- AsBe2PSr [I4mm, #107]: r2SCAN volume 17.6 Å3/atom
- Ca4LaZn5 [P4/mmm]: r2SCAN volume 24.9 Å3/atom
- Ge2NiSnSr [I4mm, #107]: r2SCAN volume 20.9 Å3/atom
- CuMgSn [P6_3mc, #186]: r2SCAN volume 19.4 Å3/atom; vs observed: CuMgSn (F-43m): volume 20.09 Å³/atom (diffraction)
- scheelite CrErO4: r2SCAN+U volume 11.4 Å3/atom; vs observed: CrErO4 (I41/amd): volume 12.89 Å³/atom (diffraction)
- Mg2HfTaN4 [P2/m]: r2SCAN volume 10.8 Å3/atom
- CrNbSi4 [C2/m, #12]: r2SCAN volume 13.2 Å3/atom
- Ba2Pd4PtSb3 [P-4m2, #115]: r2SCAN volume 23.6 Å3/atom
- As2SeY3 [P-3m1, #164]: r2SCAN volume 24.5 Å3/atom
- LaSnV [P4/nmm, #129]: r2SCAN volume 27.4 Å3/atom
- PrCo4B [P6/mmm]: r2SCAN volume 12.9 Å3/atom; vs observed: volume 13.02 Å³/atom (diffraction)
- Au3CsSi [C2/m, #12]: r2SCAN volume 26.7 Å3/atom
- AlCaLaO4 [I4mm, #107]: r2SCAN volume 12.1 Å3/atom
- GeNbPt [P-62m, #189]: r2SCAN volume 16.1 Å3/atom
- Co4NbTi5 [P4/mmm, #123]: r2SCAN volume 14.2 Å3/atom
- C8H14CuN4O8 [P2_1/c, #14]: r2SCAN+rVV10 volume 8.9 Å3/atom
- Ni3RhSi2 [Pmc2_1, #26]: r2SCAN volume 11.5 Å3/atom
- AsBrF10 [P-1, #2]: r2SCAN+rVV10 volume 14.7 Å3/atom
- Zr4TiGa3 [Pmm2]: r2SCAN volume 19.6 Å3/atom
- BaCr5La5O18Ti [P3, #143]: r2SCAN+U volume 11.9 Å3/atom
- Ba2BiGaP [P2_1/m, #11]: r2SCAN+rVV10 volume 34.6 Å3/atom
- Br6NbRbTl [C2/c, #15]: r2SCAN+rVV10 volume 37.0 Å3/atom
- Na2Pa2Te6Th [C2/m, #12]: r2SCAN+rVV10 volume 34.3 Å3/atom
- Yb2Fe12P7 [P-6]: r2SCAN volume 12.9 Å3/atom
- Ag2AuSe4Sn [I-42m, #121]: r2SCAN+rVV10 volume 26.5 Å3/atom
- B2PV5 [I4/mcm, #140]: r2SCAN volume 10.7 Å3/atom
- BaHfP2 [R-3m, #166]: r2SCAN volume 24.6 Å3/atom
- BaYbFe4O7 [P21]: r2SCAN+U volume 13.7 Å3/atom
- Pb2US4I [C2/m]: r2SCAN+rVV10 volume 28.1 Å3/atom
- AlC2V4 [Cmcm, #63]: r2SCAN volume 11.3 Å3/atom
- Ac2CsLiO4 [Cmcm, #63]: r2SCAN volume 19.4 Å3/atom
- C14H10O2N2Br2 [P-1]: r2SCAN+rVV10 volume 10.8 Å3/atom; vs observed: volume 11.59 Å³/atom (297 K, diffraction)